β-copper(I) tetraiodomercurate(II), +1.5% axial strain in the [001] direction | DFT-LDA | energy difference ΔE with respect to the unstrained lattice 0.379 meV per atom | tension-positive uniaxial stress 0.249 GPa
Ti6IrBi [Pm-3], +1.5% biaxial strain in the (001) plane, other dimensions held | hybrid DFT (HSE06) (remark: without LO-TO splitting) | top zone-centre optical mode 336 cm⁻¹
Cu2HgSiSe4 [I-42m, #121], (001) in-plane biaxial strain of -1.5% | DFT (PBEsol) | average volume per atom 21.8 Å3/atom
VSiC2 [Pmn21, #31] | DFT (PBEsol) | ΔH_f 0.11 eV atom⁻¹
Sr3CaS4 [Pm-3m, #221] | SG4 | average high-frequency dielectric constant 4.976 | direction-averaged n(0) 2.231 | refractive index difference n_e − n_o 0.000
SiSn [Imm2] | mBJ+SOC | theoretical band gap E_g 0.41 eV
YInO3 [Pnma] | DFT (PBEsol) | theoretical band gap E_g 2.77 eV [experiment: YInO3 (P63cm): band gap = 3.8 eV (powder, diffuse reflectance edge)]
Cd3InGa2P3Se3 [Cm] | DFT (r2SCAN) | ΔH_f -0.56 eV atom⁻¹